Simulation summary

[GGA-PBEsol] cubic SrTiO3 [Pm-3m], +1% strain applied along the [110] axis (remark: without LO-TO splitting): highest Γ-point phonon frequency = 534 cm⁻¹; vs expt.: unstrained SrTiO3 (cubic perovskite, Pm-3m): highest zone-centre phonon 546 cm⁻¹ (earlier experimental reports)